{"formula": "ZrCoGe", "sg": "P4/nmm", "xc": "DFT-r2SCAN", "volume [Å^3/atom]": 15.9}
{"formula": "CeRhPd2", "sg": "P4/mmm", "xc": "DFT-r2SCAN", "volume [Å^3/atom]": 17.1}
{"formula": "Fe2AlSi2", "sg": "#54", "xc": "DFT-r2SCAN", "volume [Å^3/atom]": 12.2}
{"formula": "Na2Fe3O4N", "sg": "#4", "xc": "DFT-r2SCAN", "volume [Å^3/atom]": 12.9}
{"formula": "Li4CoPtO6", "sg": "#5", "xc": "r2SCAN+U", "volume [Å^3/atom]": 8.6}
{"formula": "BaLaNiRuO6", "sg": "Cm", "xc": "r2SCAN+U", "volume [Å^3/atom]": 12.6}
{"formula": "tetragonal TlInSe2", "sg": "#140", "xc": "HSEsol", "volume [Å^3/atom]": 27.3, "experiment": "volume = 27.90 Å³/atom (diffraction)"}
{"formula": "CrRhPt2", "sg": "#152", "xc": "DFT-r2SCAN", "volume [Å^3/atom]": 14.3}
{"formula": "LuHfPt2Pb", "sg": "#136", "xc": "DFT-r2SCAN", "volume [Å^3/atom]": 20.3}
{"formula": "Y2ScC4S", "sg": "#71", "xc": "DFT-r2SCAN", "volume [Å^3/atom]": 15.2}
{"formula": "Na5TlO4", "sg": "P21212", "xc": "DFT-r2SCAN", "volume [Å^3/atom]": 14.7}
{"formula": "K2SeBr6", "sg": "#128", "xc": "r2SCAN+rVV10", "volume [Å^3/atom]": 30.7, "experiment": "K2SeBr6 (Fm-3m): volume = 30.91 Å³/atom (diffraction)"}